Calculations on TlPbI₃ (thallium lead iodide) in Cmcm (on the r2SCAN+rVV10 structure) with G₀W₀@r2SCAN yield a calculated least direct gap of 3.39 eV. When it is measured, the band gap is 2.25 eV (single crystal). With G₀W₀@HSE06, we obtain for calcite-type iron borate (on the r2SCAN+U structure) a calculated least direct gap of 4.87 eV. With r2SCAN+U, we obtain for rutile-type nickel fluoride a formation energy of -2.31 eV per atom. In the lab, it shows a formation enthalpy of -651 kJ/mol (298 K, thermochemical tables). With r2SCANh, we obtain for KInS₂ in C2/c (on the r2SCAN+rVV10 structure) a calculated band gap of 3.31 eV. With optB88-vdW, we obtain for beta1-trinickel silicide an elastic constant C33 of 304 GPa, an elastic constant C44 of 120 GPa and an elastic constant C66 of 120 GPa. Calculations on L12 uranium trialuminide with r2SCAN-L yield a lattice constant a of 4.324 Å. In the lab, UAl3 (Pm-3m) shows a = 4.265 Å (powder, 293 K, X-ray diffraction). With r2SCAN+D4, we obtain for scandium aluminate perovskite in Pnma an isotropic shear modulus of 135 GPa, an isotropic Young's modulus of 338 GPa, an isotropic Poisson's ratio of 0.258, an elastic constant C11 of 467 GPa, an elastic constant C12 of 161 GPa and an elastic constant C13 of 143 GPa. In experiments on it, the shear modulus is 140 GPa (perovskite, isotropic aggregate). Calculations on brucite magnesium hydroxide in P3̄m1 with BLYP (remark: the highest of several in any direction) yield a LO phonon at Γ of 3742 cm⁻¹. Calculations on orthorhombic praseodymium scandate with r2SCAN meta-GGA yield an electronic permittivity of 4.55. Calculations on monoclinic tungsten dioxide in P2₁/c with r2SCAN+rVV10 yield a cohesive energy of 6.84 eV per atom. In experiments on it, the cohesive energy is 6.6854 eV per atom (monoclinic, 0 K). Calculations on zircon-type gadolinium vanadate with optB88-vdW yield a formation energy of -3.27 eV per atom. With DFT-LDA, we obtain for trigonal magnesium antimonide a volume of 24.9 Å³ per atom. Measurements on Mg3Sb2 (P-3m1) find a volume of 26.18 Å³/atom (diffraction).